revTPSS gives Al2HfO6Pb in I-42m a theoretical minimum direct energy gap of 3.324 eV.

GW (G0W0@PBE) predicts that ilmenite-type magnesium metastannate in R-3 has a theoretical electronic band gap of 4.82 eV. As measured, MgSnO3 (phase not stated) has an optical gap of 3.38 eV (film, direct allowed, spray-deposited from 1:1 Mg:Sn solution, annealed at 500 C, Tauc plot).

PBEsol predicts that K2Sn2CS in P3m1 has a density of states within about 0.2 eV of the Fermi energy of 0.758 states/eV per atom.

r²SCAN predicts that a sheet of Sn2S3Se (+3% uniaxial strain along a shortest lattice vector) has an in-plane transverse strain of -0.754 %.

PBEsol predicts that a two-dimensional crystal of Br2HfP2Zr (cell parameters taken from HfZrP2Cl2) (remark: doubtful) has a direction-averaged hole mass mh (harmonic mean) of 0.649 mₑ.

PBE predicts that AlGa4In3Sb8 in Pm has a mass per unit volume of 5.208 g/cc, a mean nearest-neighbor separation of 2.721 Å, a unit cell dimension a of 7.818 Å, a unit cell dimension b of 4.502 Å, a unit cell dimension c of 14.94 Å and a β angle of the conventional unit cell of 99.96 degrees.

PET-MAD-S 1.6 (machine-learned potential) predicts that Hg4SeTe3 in I-42m (remark: without LO-TO splitting) has a top zone-centre optical mode of 153 cm^-1.

PBEsol gives epsilon-titanium dihydride in I4/mmm a lowest optical phonon frequency at Γ (imaginary shown as negative) of 1144 cm^-1.

EAM (force field) predicts that MoTa in Cmmm (-0.8% biaxial strain parallel to (001)) has an energy difference ΔE with respect to the unstrained lattice of 2.553 meV atom⁻¹ and a mean in-plane stress σ∥ (positive = tensile) of -3.120 GPa.

PBEsol predicts that LaO6RbSi2 in P4/mmm has a V/N of 10.1 Å3/atom.

AM05 gives a sheet of GaBCO (remark: doubtful) an E_vac − E_CBM of 4.59 eV.

PBE gives AuIn in P3m1 (-2% biaxial strain in the (0001) plane) a lattice strain Δd/d0 of the (0001) planes of 1.902 %.

PBEsol predicts that a sheet of HfTiMoS6 (on the lattice of HfSnMoS6) has a net magnetic moment μ of 0.22 Bohr magnetons per atom.

rev-vdW-DF2 gives Al4Bi2PSb in Pmm2 (remark: doubtful: the gap is so narrow that the bands may be inverted) a direction-averaged hole mass mh (harmonic mean) of 0.071 mₑ.

PBEsol gives HfZrO4 in Pc (+2.4% uniaxial strain along [010]) (remark: doubtful) an electron band mass of 1.70 mₑ.

PET-OMAD-S (machine-learned potential) predicts that a two-dimensional crystal of GeS2SeSnTe (in-plane uniaxial ε = +3%, ⊥ shortest lattice translation) has an energy difference ΔE with respect to the unstrained lattice of 5.912 meV atom⁻¹ and a uniaxial membrane stress (negative in compression) of 1.596 N/m.

WC gives BaO2Sr in R-3m (-4.5% biaxial strain parallel to (0001)) a direction-averaged hole mass mh (harmonic mean) of 1.056 mₑ, an energy difference ΔE with respect to the unstrained lattice of 41.98 meV atom⁻¹ and a mean in-plane stress σ∥ (positive = tensile) of -8.446 GPa.

PBE gives GaO4ScZn in R3m (ε = -4.5% along [11-20], all other strain components zero) a direction-averaged hole mass mh (harmonic mean) of 1.987 mₑ, an energy difference ΔE with respect to the unstrained lattice of 20.86 meV atom⁻¹ and a uniaxial stress (tension positive) of -12.77 GPa.

LDA predicts that Hf4S5SeTe2 in P3m1 (remark: doubtful: it includes the strain energy of another functional's geometry) has a formation energy per atom of -1.24 eV per atom.

LAK gives PdPtS2 in Pmmm (Pmmm order with 33% unlike pairs) a theoretical electronic band gap of 0.34 eV.

PBEsol predicts that a two-dimensional crystal of CdF4Zn (uniaxial strain of +1.2% parallel to the shortest primitive vector) has an electron band mass of 0.56 mₑ.

revPBE gives In2MnPbTe4 in I-42m a density of states within about 0.4 eV of the Fermi energy of 0.435 states/eV per atom and a maximum local spin moment of 4.032 Bohr magnetons.

PBE gives AsIn4P2Sb in R3m (remark: without LO-TO splitting) a top zone-centre optical mode of 297 cm^-1.

PBEsol gives L10 FeNi (ε = +3% along [001], all other strain components zero) a density of states within about 0.2 eV of the Fermi energy of 0.641 states/eV per atom, a Fermi velocity averaged over the Fermi surface of 4.473 10⁵ m/s, a spin polarisation near the Fermi level of -36.95 %, a maximum local spin moment of 2.594 Bohr magnetons, an energy difference ΔE with respect to the unstrained lattice of 9.137 meV atom⁻¹ and a uniaxial stress (tension positive) of 9.234 GPa. As measured, unstrained FeNi (alloy, Fm-3m) has an ordered moment of 2.6 μB (for Fe, neutron diffuse scattering).